Calculated properties

PET-OMat-S (machine-learned potential) run on trigonal FeCu2SSe2 [P3m1], under uniaxial strain of +1% in the [11-20] direction finished: volume = 18.5 Å3/atom
PBE+D3(BJ) run on Pt2SSe3 [P2/m], -4.5% uniaxial strain along [010] finished: strain energy Es = 16.69 meV/atom, uniaxial stress (+ tensile, − compressive) = -5.953 GPa
PBEsol run on orthorhombic TaAlLi4O6 [Amm2], -3% (100) biaxial strain finished: distance from Li to its farthest first-shell neighbor = 2.079 Å, lattice strain perpendicular to the (100) planes = 1.755 %
LDA run on trigonal Al3NiPt [P3m1], at 16 GPa finished: volume = 13.3 Å3/atom
PBEsol run on orthorhombic Ti2GeO6 [C222] finished: calculated energy band gap = 3.75 eV
r2SCAN+rVV10 run on PbS [P63mc] (remark: without LO-TO splitting) finished: highest Γ-point phonon frequency = 248 1/cm [lab value: PbS (Fm-3m): highest zone-centre phonon = 65.04 cm⁻¹ (300 K, zone-centre TO phonon)]
r²SCAN run on tetragonal GeSb2Se2Te2 [I-4m2] finished: unit cell dimension a = 5.931 Å, c lattice constant = 11.33 Å, ρ_calc = 6.077 g/cc, mean distance to the closest neighbouring atom = 2.883 Å, shortest bond length from Se to its first coordination sphere = 2.802 Å, distance from Se to its farthest first-shell neighbor = 2.966 Å
HSE06@PBE run on double perovskite NbYBa2O6, +0.5% (111) biaxial strain finished: calculated energy band gap = 4.77 eV [lab value: unstrained NbYBa2O6 (Fm-3m): band gap = 3.8 eV (powder, diffuse reflectance)]
PBE run on monoclinic In3PAsBi [Pm], in the unit cell of In3PAsSb finished: mean distance to the closest neighbouring atom = 2.654 Å, average nearest-neighbor distance at the 4-coordinate Bi site = 2.858 Å
PBEsol run on monoclinic ordered Ge0.5Si2.5N4 [Pm], +3% (001) biaxial strain finished: volume = 11.2 Å3/atom
PBEsol run on β-Zr2N2S, sheared by +1.5% between the [1-100] and [11-20] axes finished: conduction-band effective mass = 0.42 m_0
PET-MAD-S 1.6 (machine-learned potential) run on cubic SnAgNi2 [Fm-3m], under uniaxial strain of -3% in the [111] direction finished: strain energy Es = 8.369 meV/atom, uniaxial stress (+ tensile, − compressive) = -6.577 GPa
PBEsol run on SnSiC2 [P63mc], on the lattice of PbSiC2 (remark: without LO-TO splitting) finished: highest Γ-point phonon frequency = 810 1/cm
LAK run on orthorhombic PbTl4I6 [Pbam] (remark: doubtful: it includes the strain energy of another functional's geometry) finished: ΔEf = -0.94 eV/atom
PBEsol run on orthorhombic ordered Cd0.5Zn0.5F2 [Cmmm], at 12 GPa (remark: without LO-TO splitting) finished: highest Γ-point phonon frequency = 572 1/cm
GW (G0W0 from PBE) run on YInSi2O7 [C2] finished: calculated Eg^dir = 5.870 eV
r²SCAN run on rutile (TiO2) finished: calculated Eg^dir = 2.168 eV [lab value: smallest direct gap = 3.2 eV (rutile)]
PBEsol run on monoclinic NiVLi2S4 [C2/m] finished: ρ_calc = 3.557 g/cc, mean distance to the closest neighbouring atom = 2.355 Å, unit cell dimension a = 12.90 Å, unit-cell edge length b = 3.318 Å, c lattice constant = 6.109 Å, β (conventional cell) = 116.0 degrees
PBEsol run on Ni3Ag3Sn2 [Pm] finished: volume = 15.4 Å3/atom
PET-OMat-S (machine-learned potential) run on trigonal GaBNP [P3m1], in the unit cell of InBNP finished: K0 = 47 GPa
PBE0 run on rhombohedral YScO3 [R3c], ε = -2.25% along [0001], all other strain components zero finished: calculated energy band gap = 6.82 eV [lab value: YScO3 (amorphous): band gap = 6.0 eV (film)]
LDA run on PtS2, sheet finished: VBM depth below vacuum = 6.53 eV
PBE run on rhombohedral Mg2SiGeO6 [R3] finished: ρ_calc = 4.258 g/cc, mean distance to the closest neighbouring atom = 1.867 Å, unit cell dimension a = 4.902 Å, c lattice constant = 13.79 Å, average nearest-neighbor distance at the 6-coordinate Si site = 1.823 Å
PBEsol run on CoNi2Si6 [Immm], -1% uniaxial strain along [010] finished: volume = 12.7 Å3/atom